1. Li3Ta3OS2F12 (Cc): r2SCANh computed band gap 4.34 eV
2. Al2AsP (I-42d): HSE06+D3 computed band gap 2.09 eV
3. PbThMo10Re2Se4S12 (P-1): hybrid DFT (HSE06) computed band gap 1.53 eV
4. Cd2InAlSb2Te2 (C2): hybrid DFT (HSE06) computed band gap 1.27 eV
5. Na3LiMg4Al2(PO4)6 (C2): hybrid DFT (HSE06) computed band gap 7.01 eV
6. HgGeF6 (P42/m): DFT (r2SCAN) computed band gap 2.92 eV
7. ZnMnO3 (R3c): hybrid DFT (HSE06) computed band gap 2.21 eV
8. Ba3Ge4As6 (C2/m): r2SCANh computed band gap 1.46 eV
9. PbCO3 (P63mc): hybrid DFT (HSE06) computed band gap 4.26 eV; vs expt.: PbCO3 (Pnma): band gap 4.4 eV
10. PtSnSe (Pbca): hybrid DFT (HSE06) computed band gap 0.49 eV
11. Ba3NiO4 (I4/mmm): hybrid DFT (HSE06) computed band gap 3.50 eV
12. LiCaCuSiS4 (I-4): DD-RSH-CAM with spin-orbit coupling computed band gap 3.71 eV
13. Cs4BeBiAs (P21/m): hybrid DFT (HSE06) computed band gap 1.38 eV
14. Mg2SnGeN4 (Pmn21): DD-r2SCANH with spin-orbit coupling computed band gap 3.30 eV
15. WAl2C2 (P63/mmc), no spin: hybrid DFT (HSE06) computed band gap 0.00 eV
16. Pt3SnS (Pm-3m): hybrid DFT (HSE06) computed band gap 0.00 eV
17. Ruddlesden-Popper Ba2SnO4 (I4/mmm): hybrid DFT (HSE06) computed band gap 4.45 eV
18. Zr6CCl12 (R-3): hybrid DFT (HSE06) computed band gap 0.99 eV
19. FeNiAs6 (Pn-3): DFT (r2SCAN) computed band gap 0.00 eV
20. IrBeB (Pnma): hybrid DFT (HSE06) computed band gap 0.00 eV
21. KBaBi (P63/mmc): r2SCAN+rVV10 computed band gap 0.37 eV
22. Ba3SrCa4 (Im-3m): DFT (r2SCAN) computed band gap 0.00 eV
23. BiTaO4 (Pnna): DD-r2SCANH with spin-orbit coupling computed band gap 4.81 eV; vs expt.: BiTaO4 (P-1): band gap 3.06 eV (powder, UV-vis diffuse reflectance)
24. Ba3Y2ScTi3N9 (C2/c): HSEsol computed band gap 2.34 eV